First-principles data

| crystal | symmetry | functional | remark | computed energy gap [eV] | expt. |
|---|---|---|---|---|---|
| sodium hydrogen cyanamide | Pbcm | HSE06 | - | 5.65 | - |
| K2Pd3S4 | Fddd | HSE06 | - | 2.18 | - |
| V72MnGe23N24 | Fmm2 | PBEsol | - | 0.00 | - |
| Dy2MgSe4 | Fd-3m | HSE06 | 4f levels left out | 2.11 | - |
| Ti7WN8 | Fm-3m | r2SCAN+rVV10 | - | 0.00 | - |
| Cu2ZnGeTe2S2 | C2 | HSE06 | - | 1.07 | - |
| MgGaF5 | C222_1 | HSE06 | - | 8.34 | - |
| Ba3Sc2O6 | I4/mmm | an optimally tuned hybrid with spin-orbit coupling | - | 4.13 | - |
| CaMg3Si4O12 | C2 | HSE06 | - | 6.78 | - |
| CsRb7Na16Sb8Se32 | I-42m | HSEsol | - | 2.57 | - |
| Sb3AsTe6 | R3m | HSE06 | - | 0.41 | - |
| Ca48HfGe7O64 | Fm-3m | r²SCAN | - | 3.41 | - |
| Ba7Al16SnO32 | P3 | r2SCAN0 | - | 6.20 | - |
| weberite-type cadmium pyroantimonate | - | r²SCAN | - | 1.51 | - |
| Cu5Zn4Te3O18 | C2/c | r²SCAN | - | 0.79 | - |
| Be8Cd8Ge16AsP31 | P1 | r2SCANh | - | 1.74 | - |
| 3R-molybdenum diselenide | - | HSE06 | - | 1.35 | MoSe2 (R3m): optical gap = 1.54 eV (nanostructure, 1 layer, photoluminescence) |
| CaInI3 | Cmcm | DD-r2SCANH with spin-orbit coupling | - | 4.10 | - |
| CuIn3 | P21/m | r²SCAN | - | 0.00 | - |
| cubic PbTiO3 | Pm-3m | DD-r2SCANH with spin-orbit coupling | - | 2.79 | - |
| Sr12Co10O27 | P1 | r²SCAN | - | 0.00 | - |
| AgAl3As2Te2 | P-4m2 | HSE06 | - | 1.53 | - |
| Sr2Ni12As7 | P-6 | r²SCAN | - | 0.00 | - |
| Tl3LaO6 | Ia-3 | HSE06 | - | 1.31 | - |